{"formula": "ordered MoAs₀.₅P₀.₅", "sg": "Pmm2", "case": "periodic 1/1 multilayer", "xc": "HSE06", "remark": "doubtful: it includes the strain energy of another functional's geometry", "formation energy from the elements [eV per atom]": -0.52}
{"formula": "Ir₂Co₃Ni₃", "sg": "Pmn2₁", "case": "periodic 2/2 multilayer", "xc": "HSE06", "remark": "doubtful: it includes the strain energy of another functional's geometry", "formation energy from the elements [eV per atom]": -0.09}
{"formula": "YLa3O", "sg": "Pm-3m", "xc": "HSE06", "formation energy from the elements [eV per atom]": -1.15}
{"formula": "BaHOBr", "sg": "P6₃mc", "xc": "PBEsol+D3(BJ)", "formation energy from the elements [eV per atom]": -2.30}
{"formula": "TiNiPt2Al2", "sg": "Amm2", "xc": "SOGGA", "remark": "doubtful: it includes the strain energy of another functional's geometry", "formation energy from the elements [eV per atom]": -0.75}
{"formula": "BiSeI", "sg": "P6₃mc", "xc": "optPBE-vdW", "formation energy from the elements [eV per atom]": -0.60, "experiment": "BiSeI (Pnma): formation enthalpy -27.2 kcal/mol (vapour pressure measurement)"}
{"formula": "MgZnPd6Cu4", "sg": "P-3m1", "case": "2 + 2 superlattice", "xc": "PBEsol", "formation energy from the elements [eV per atom]": -0.34}
{"formula": "L21 MnCo₂Ge", "xc": "HSE06", "remark": "doubtful: it includes the strain energy of another functional's geometry", "formation energy from the elements [eV per atom]": -0.22, "experiment": "formation enthalpy -126.4 kJ/mol (powder, 298 K, high-temperature direct synthesis calorimetry)"}
{"formula": "Cr₄CoRh", "sg": "F4̄3m", "case": "periodic 1/1 multilayer", "xc": "HSE06", "formation energy from the elements [eV per atom]": 0.94}
{"formula": "Fe4Ni2AlGa", "sg": "P-4m2", "case": "1 + 1 superlattice", "xc": "TPSS", "formation energy from the elements [eV per atom]": -0.26}
{"formula": "Al₂SeSBrCl", "sg": "Pm", "case": "periodic 2/2 multilayer", "xc": "TPSS", "remark": "doubtful: it includes the strain energy of another functional's geometry", "formation energy from the elements [eV per atom]": -1.16}
{"formula": "PtSiGe", "sg": "P4/nmm", "case": "periodic 1/1 multilayer", "xc": "SCAN", "remark": "doubtful: it includes the strain energy of another functional's geometry", "formation energy from the elements [eV per atom]": -0.55}
{"formula": "Au₄In₄BiSb", "sg": "P3̄m1", "case": "periodic 1/1 multilayer", "xc": "rMS-RPBEl", "remark": "doubtful: it includes the strain energy of another functional's geometry", "formation energy from the elements [eV per atom]": -0.15}
{"formula": "Ca2Al2Ga2SnGe", "sg": "Cmmm", "case": "1 + 1 superlattice", "xc": "LDA", "remark": "doubtful: it includes the strain energy of another functional's geometry", "formation energy from the elements [eV per atom]": -0.31}
{"formula": "Cu₃Ni₃C₂", "sg": "R3̄", "case": "periodic 2/2 multilayer", "xc": "TM", "remark": "doubtful: it includes the strain energy of another functional's geometry", "formation energy from the elements [eV per atom]": 0.31}
{"formula": "LaYCd₆", "sg": "P4/mmm", "case": "periodic 3/3 multilayer", "xc": "r2SCAN", "remark": "doubtful: it includes the strain energy of another functional's geometry", "formation energy from the elements [eV per atom]": -0.33}
{"formula": "LuHfMnNi2", "sg": "Pmmm", "case": "1 + 1 superlattice", "xc": "PBEsol", "formation energy from the elements [eV per atom]": -0.27}
{"formula": "AgNiIn2", "sg": "P-6m2", "xc": "optB86b-vdW", "remark": "doubtful: it includes the strain energy of another functional's geometry", "formation energy from the elements [eV per atom]": 0.06}
{"formula": "PbMgSeTe", "sg": "P63mc", "xc": "r2SCAN", "formation energy from the elements [eV per atom]": -0.84}
{"formula": "Nb₃V₃Ru₂", "sg": "Amm2", "case": "periodic 1/1 multilayer", "xc": "PET-OMAD-S (machine-learned potential)", "formation energy from the elements [eV per atom]": -0.16}
{"formula": "Ba₄Hg₃Ga", "sg": "Pmm2", "xc": "rMS-RPBEl", "remark": "doubtful: it includes the strain energy of another functional's geometry", "formation energy from the elements [eV per atom]": -0.48}
{"formula": "NbPd₂Al", "sg": "P6₃/mmc", "xc": "PET-OMAD-S (machine-learned potential)", "formation energy from the elements [eV per atom]": -0.51}
{"formula": "YLu", "sg": "P3̄m1", "case": "periodic 4/4 multilayer", "xc": "MACE-MPA-0 (machine-learned potential)", "formation energy from the elements [eV per atom]": 0.01}
{"formula": "BaNiPdGa", "sg": "P2/m", "case": "periodic 1/1 multilayer", "xc": "optPBE-vdW", "remark": "doubtful: it includes the strain energy of another functional's geometry", "formation energy from the elements [eV per atom]": -0.50}